compound; symmetry; case; method; remark; result; lab value
ordered Cd0.5Hg0.25Zn0.25S; P1; neutral Zn vacancy (VZn), supercell of 32 atoms; PBEsol; -; "theoretical widest DOS gap near the Fermi level EF 0.851 eV; theoretical energy gap between occupied and unoccupied states 0.000 eV"; -
magnesium nitride; R-3c; (11-20)-oriented surface, film thickness 8.1 Å; HSE06; -; theoretical direct band gap 1.262 eV; bulk Mg3N2 (Ia-3): band gap = 2.8 eV
ordered ZnS0.5Se0.5; Pmc21; -; r2SCAN; -; V/N 21.1 Å³ per atom; -
Ge3N4; P31c; Re substituting for Ge (site 2 of 2), 1 in 12; r2SCAN; doubtful: two programs disagree under PBEsol; largest single-site spin moment (m_max) 0.473 μB; -
Hf2ZrFe4Ge4; C2/m; neutral antisite Hf on the Ge sublattice (HfGe) (6-fold site), supercell of 33 atoms; r2SCAN; -; average outward breathing displacement of the defect's nearest neighbours 0.089 angstrom; -
Ba3Mg4Zn2Sb6; P31m; -; r2SCAN; -; formation energy -0.84 eV per atom; -
FePt8; I4/mmm; (100)-oriented surface, film thickness 8.3 Å; PBEsol; -; surface energy σ 2.47 J m-2; -
FeIr4Co3; C2/m; Ru substituting for Ir, 1 in 16; optPBE-vdW; -; "average DOS within approximately ±0.4 eV of the Fermi level 1.401 states/eV per atom; spin polarization ratio near the Fermi energy -2.52 %; total magnetic moment per cell 17.7 μB; largest single-site spin moment (m_max) 2.401 μB"; -
Ta3V2S8; C2/m; -; SCAN+rVV10; -; net magnetization 0.24 μB/atom; -
Cs2PtF6; P-3m1; (11-20) surface, 9.3 Å film; PBEsol; -; surface energy σ 0.30 J m-2; -
Al3PAsSb; P3m1; S-on-As substitution (SAs) (site 1 of 2), site fraction 1/8; r2SCAN; -; "cell length a 4.081 angstrom; c lattice constant 19.95 angstrom; average distance from the dopant site to its 4 nearest neighbors 2.484 angstrom; relative change in volume per atom -0.609 %"; -
HgZn2S2Se; R3m; (11-20) surface, 3.9 Å film; HSE06; -; "mean nearest-neighbour (NN) spacing 2.321 angstrom; film thickness (nucleus to nucleus) 2.850 angstrom; smallest interatomic separation 2.259 angstrom"; -
InGa5Se5S; Cm; two-dimensional structure, 1 layer thick; r²SCAN+D3(BJ)-ATM; -; me* 0.19 m_e; -
AlGa3P4S12Se4; P1; -; PBEsol; -; formation energy -0.42 eV per atom; -
NaP4N7; C2/c; -; DSH; -; "theoretical widest DOS gap near the Fermi level EF 7.001 eV; theoretical energy gap between occupied and unoccupied states 7.001 eV"; -
MgHgS2; Cm; -; PBEsol; -; me* 0.15 m_e; -